DFT results

When HgZn3S3Se (R3m) is calculated with Stillinger-Weber (force field), the volume per atom is 21.9 A^3/atom. We ran vdW-DF-cx on rutile-type TaO2 and found that its volume per atom is 11.7 A^3/atom. Experimentally, TaO2 (I41/a) has a volume of 11.31 Å³/atom (diffraction). We ran HSE06 on CrB4 (Immm) and found that its volume per atom is 7.2 A^3/atom. Experiment gives it a volume of 7.48 Å³/atom (293 K, diffraction). When FrPtF6 (R-3m) (+1% biaxial strain in the (0001) plane) is calculated with HSE03 (remark: doubtful: the run may have ended in a false, metastable or unconverged electronic or spin state), the volume per atom is 20.8 A^3/atom. We ran LDA on SrZrO3 (R3c) and found that its volume per atom is 13.4 A^3/atom. Measurements on SrZrO3 (Pnma) find a volume of 13.79 Å³/atom (diffraction). We ran HSE06 on Fe3Co4Ge2 (P-3m1) (remark: doubtful) and found that its volume per atom is 12.0 A^3/atom. We ran GGA-PBEsol on In5GaS8 (I-4) (at 2 GPa) and found that its volume per atom is 21.6 A^3/atom. We ran r²SCAN on GaAl3N4 (P-43m) and found that its volume per atom is 10.7 A^3/atom. We ran PET-MAD-S 1.6 (machine-learned potential) on KBiF6 (P312) and found that its volume per atom is 19.9 A^3/atom. As measured, KBiF6 (P-4c2) has a volume of 17.33 Å³/atom (diffraction). We ran r²SCAN on La2RuCuZn4 (Amm2) and found that its volume per atom is 19.4 A^3/atom. We ran GGA-PBEsol on PtPdCoNi3 (R3m) and found that its volume per atom is 12.0 A^3/atom. When Nb8Ni3Ru (C2/m) (-1% biaxial strain in the (001) plane) is calculated with N12, the volume per atom is 15.4 A^3/atom. We ran HSE06 on CdAu2Al (P4/mmm) and found that its volume per atom is 17.5 A^3/atom. We ran MS-B86bl on Sr2GeO4 (P21/m) and found that its volume per atom is 16.5 A^3/atom. We ran optB88-vdW on YOs2Si2 (I4/mmm) and found that its volume per atom is 16.8 A^3/atom. We ran r²SCAN on ZrNi2 (Fd-3m) and found that its volume per atom is 13.8 A^3/atom. Measurements on ZrNi2 (Fd-3m) find a volume of 13.78 Å³/atom (diffraction). When TaWCr2 (Fm-3m) is calculated with LDA, the volume per atom is 13.5 A^3/atom. When Ti2Ni3Al (P4/mmm) is calculated with PET-OMat-S (machine-learned potential), the volume per atom is 13.1 A^3/atom. We ran r²SCAN on SrPbSeO6 (P312) and found that its volume per atom is 14.3 A^3/atom. We ran r²SCAN on BaTeBr (Immm) and found that its volume per atom is 40.1 A^3/atom. We ran PET-OMat-S (machine-learned potential) on Ta2Cu (Fmmm) and found that its volume per atom is 16.2 A^3/atom. When Ag2InGaTe4 (I-4) is calculated with PBEsol+D3(BJ), the volume per atom is 30.1 A^3/atom. We ran HSE06 on CuNbO3 (C2/m) (+2% biaxial strain in the (001) plane) and found that its volume per atom is 14.5 A^3/atom. When unstrained CuNbO3 (C2/m) is measured, the volume is 13.54 Å³/atom (diffraction). When FeNi7 (Fm-3m) is calculated with r²SCAN, the volume per atom is 10.7 A^3/atom.